## Hf3 O8 Sn1 [No. 3], vanadium substituting for Hf (site 1 of 3), 1 out of 6
r2SCAN results
a: 4.815 angstrom
b lattice parameter: 5.701 angstrom
lattice constant c: 5.191 angstrom
mean dopant–neighbour distance over the 6 closest atoms: 1.976 angstrom
volume change per atom: -2.333 %

## Ag1 Pd8 Zn2 [No. 12]
r2SCAN results
a: 13.78 angstrom
b lattice parameter: 3.961 angstrom
lattice constant c: 6.299 angstrom

## P2 Pd5 Sr2 [No. 123]
r2SCAN results
a: 4.263 angstrom
lattice constant c: 8.880 angstrom

## Cs1 Cu1 S1 [No. 63], Cl substituting for S, 1 out of 12
HSE06 results
a: 5.352 angstrom
b lattice parameter: 15.12 angstrom
lattice constant c: 5.194 angstrom
mean dopant–neighbour distance over the 2 closest atoms: 2.820 angstrom
volume change per atom: 0.901 %

## Te1 Zr1 [No. 129]
r²SCAN+D3(BJ) results
a: 3.776 angstrom
lattice constant c: 7.042 angstrom
ρ: 7.238 g/cm^3
average nearest-neighbor distance ⟨dNN⟩: 2.937 angstrom
average spacing between neighboring layers: 7.042 angstrom

## Cr1 O6 Sr2 Ta1 [No. 87]
r2SCAN results
remark: not the ground state
a: 5.562 angstrom
lattice constant c: 7.918 angstrom
observed: a = 5.583 Å (synchrotron X-ray powder diffraction)

## Ga3AlAs4 [P3m1], Te substituting for As (site 6 of 8), 1 in 24
r2SCAN results
a: 4.033 angstrom
lattice constant c: 26.34 angstrom
mean dopant–neighbour distance over the 4 closest atoms: 2.705 angstrom
volume change per atom: 1.785 %

## h-BaTiO3, Na substituting for Ba (site 1 of 2), 1 out of 6
PBEsol results
a: 5.672 angstrom
lattice constant c: 13.83 angstrom
mean dopant–neighbour distance over the 12 closest atoms: 2.849 angstrom
volume change per atom: -0.869 %

## ordered Sn0.5Ge0.5O2 [No. 65], Fe substituting for Ge, 1 out of 8
r2SCAN results
a: 6.412 angstrom
b lattice parameter: 6.537 angstrom
lattice constant c: 3.059 angstrom
mean dopant–neighbour distance over the 6 closest atoms: 1.952 angstrom
volume change per atom: 0.157 %

## Ir3 Ni3 Zr2 [No. 47]
r2SCAN results
a: 3.865 angstrom
b lattice parameter: 3.885 angstrom
lattice constant c: 7.615 angstrom

## In4P3Sb [Amm2], Te substituting for Sb, 1 in 4
r2SCAN results
a: 4.315 angstrom
b lattice parameter: 17.16 angstrom
lattice constant c: 12.19 angstrom
mean dopant–neighbour distance over the 4 closest atoms: 2.889 angstrom
volume change per atom: 1.197 %

## Ba3ZnN2O [P4/mmm]
HSE06 results
a: 4.099 angstrom
lattice constant c: 9.187 angstrom
ρ: 5.609 g/cm^3
average nearest-neighbor distance ⟨dNN⟩: 2.280 angstrom
separation of the closest pair of atoms: 1.832 angstrom

## ordered In0.25Ga0.75Te0.25Se0.75 [No. 156], Cl substituting for Se (site 2 of 3), 1 out of 12
r²SCAN+D3(BJ) results
a: 3.922 angstrom
lattice constant c: 16.55 angstrom
mean dopant–neighbour distance over the 3 closest atoms: 2.628 angstrom
volume change per atom: 0.495 %

## Au1 O1 Y1 [No. 129], La substituting for Y, 1 out of 8
r2SCAN results
a: 3.878 angstrom
lattice constant c: 7.231 angstrom
mean dopant–neighbour distance over the 4 closest atoms: 2.370 angstrom
volume change per atom: 2.005 %

## zinc-blende LiBr, Se substituting for Br, 1 out of 27
r2SCAN results
a: 5.851 angstrom
mean dopant–neighbour distance over the 4 closest atoms: 2.581 angstrom
volume change per atom: 0.183 %

## Ge1 In1 Pd5 [No. 123], Zn substituting for Pd (12-fold site), 1 out of 20
r2SCAN results
a: 4.037 angstrom
lattice constant c: 6.907 angstrom
mean dopant–neighbour distance over the 12 closest atoms: 2.823 angstrom
volume change per atom: -0.145 %